First-principles data

PtSe8Sn3 in C2/m, no. 12 by rev-vdW-DF2 → calculated E_g^dir 0.418 eV
BiHfPd(110) slab in I4mm, no. 107, 7.2 Å film by PBE → surface energy per unit area 0.98 J m⁻²
Ge5Si7 in R3, no. 146, neutral Ge monovacancy (site 2 of 5), 24-atom cell, Si-rich by PET-OMat-S (machine-learned potential) → ΔE_f 3.33 eV
cubic O3SrTi in Pm-3m, no. 221 by PBEsol → Hill shear modulus 117.9 GPa, Hill-averaged Young's modulus 291.9 GPa, C11 350.5 GPa, C12 103.9 GPa, C44 114.3 GPa [measured: shear modulus = 116.78 GPa (perovskite, 298 K, Hill average of single-crystal elastic constants, ultrasonic pulse), Young's modulus = 285 GPa, C11 = 316 GPa (cubic, single crystal, 298 K, adiabatic), C12 = 100.64 GPa (cubic, single crystal, 298 K), C44 = 127 GPa (cubic)]
Ge2As2Te5 in P-3m1, B substituting for Ge, 1 in 8 by PBEsol (remark: doubtful: the moment doesn't fit the electron count, so bands are partly filled on this k-mesh) → total spin magnetic moment of the cell 0.560 μB, maximum site-projected spin moment 0.032 μB
In in Im-3m, (111) surface, 6.6 Å film by PBEsol → work function φ 3.91 eV [measured: In (I4/mmm): work function = 4.1 eV (approximate)]
ferroelectric LiNbO3 in R3c, (11-20) surface, 7.7 Å film by PBEsol → average nearest-neighbor distance 1.875 Å, separation of the film's two opposite outermost atomic planes 7.932 Å, smallest interatomic separation 1.756 Å
orthorhombic tridymite (O2Si) in C222_1, no. 20 by PBEsol → calculated band gap 5.61 eV [measured: O2Si (α-quartz, P3121): band gap = 8.9 eV]
CoSiTi(100) slab in Pnma, no. 62, 6.1 Å film by LDA → density of states within about 0.2 eV of the Fermi energy 0.905 states/eV per atom
NbSe2 in P6_3/mmc, no. 194, 2D sheet, 4 layers by LDA → work function φ 5.83 eV [measured: NbSe2 (P63/mmc): work function = 5.9 eV]
AlGaIn6N8 in Pm, no. 6 by PBE → V/N 14.7 A^3/atom
zinc blende CSi, neutral interstitial C, 54-atom cell by PBE+D3(BJ) (remark: doubtful: the moment doesn't fit the electron count, so bands are partly filled on this k-mesh) → calculated widest band gap in the vicinity of the Fermi level 1.209 eV, calculated gap between the highest occupied and lowest unoccupied levels 0.000 eV [measured: undoped CSi (3C, F-43m): band gap = 2.36 eV (300 K)]
Al2Ga5Sb7 in Imm2, no. 44, In incorporated on the Ga sublattice (site 1 of 3), 1 in 10 by PBEsol → calculated widest band gap in the vicinity of the Fermi level 0.303 eV, calculated gap between the highest occupied and lowest unoccupied levels 0.303 eV
AgAuF4 in I4/mcm, no. 140, Na incorporated on the Ag sublattice, 1 in 4 by PET-MAD-S 1.6 (machine-learned potential) → ΔE_sub -3.76 eV
IrPdSi2(100) slab in Pmn2_1, no. 31, 5.2 Å film by PBE → density of states within about 0.4 eV of the Fermi energy 0.402 states/eV per atom
anatase-type O2Zr(001) slab, 8.1 Å film by PW91 → CBM depth below vacuum 2.75 eV [measured: O2Zr (phase not stated): electron affinity = 2.4 eV]
MgLaGa in P-62m by PET-OMat-S (machine-learned potential) → V/N 25.7 A^3/atom [measured: volume = 25.56 Å³/atom (diffraction)]
GePd2Si(100) slab in Pmn2_1, no. 31, 6.9 Å film by PBEsol → density of states within about 0.2 eV of the Fermi energy 0.353 states/eV per atom
TaSi4C5 in P3m1, neutral Si interstitial, 40-atom cell, from the pure elements by PBE → ΔE_f 2.80 eV
antimonselite (Sb2Se3) by LDA → calculated E_g^dir 0.736 eV [measured: smallest direct gap = 1.17 eV (orthorhombic, 298 K)]
theta-Al2O3(100) slab in C2/m, no. 12, 17.4 Å film by PBEsol → calculated band gap 4.40 eV [measured: bulk Al2O3 (θ, C2/m): band gap = 7.4 eV]
NTa2(10-10) slab in P-3m1, no. 164, 13.4 Å film by r2SCAN (remark: doubtful: it includes the strain energy of another functional's geometry) → surface energy per unit area 3.20 J m⁻²
C3NbTaTi in P3m1, no. 156, neutral Ta on the Nb site, 24-atom cell by PBE → mean outward displacement of first-shell atoms from the defect site -0.008 Å, maximum host-atom displacement 0.008 Å
CN2Nb2W(11-20) slab in P3m1, no. 156, 7.4 Å film by r2SCAN (remark: doubtful: it includes the strain energy of another functional's geometry) → surface energy per unit area 3.32 J m⁻²
Ga5AlN6 in Cm, Zn substituting for Ga (site 3 of 5), 20% Zn by PBE → unit cell dimension a 16.68 Å, cell length b 3.194 Å, lattice parameter c 5.254 Å, average nearest-neighbor distance at the 4-coordinate dopant site 2.026 Å, relative change in volume per atom 0.812 %
Pt2Se3Te in P3m1, I substituting for Se (site 2 of 3), 3.7% I by r2SCAN+D3(BJ) → density of states within about 0.4 eV of the Fermi energy 0.325 states/eV per atom
TaNbC in P3m1, neutral Ta vacancy, 27-atom cell by PBEsol → density of states within about 0.4 eV of the Fermi energy 0.484 states/eV per atom
AgGa2Hf in P4/mmm, no. 123, neutral Hf on the Ga site, 32-atom cell by PBE → density of states within about 0.4 eV of the Fermi energy 0.434 states/eV per atom
LaNbO8Si2 in I-4m2, no. 119 by PBE → lowest zone-center optical phonon frequency (negative if imaginary) 95.78 1/cm, ⟨ε_∞⟩ 4.625
Hf2Zr2TiN5 in R-3m, B substituting for N (next to 3 Hf and 3 Zr), 6.67% B by PW91 → density of states within about 0.4 eV of the Fermi energy 0.330 states/eV per atom
Al4P3Sb in P1, no. 1, Ga incorporated on the Al sublattice (site 1 of 4), 1 in 16 by HSE06@PBE → calculated widest band gap in the vicinity of the Fermi level 1.315 eV, calculated gap between the highest occupied and lowest unoccupied levels 1.315 eV
AlAs2In4Sb3 in Cm, no. 8 by PBEsol (remark: doubtful) → Debye temperature from elastic wave velocities 223.1 K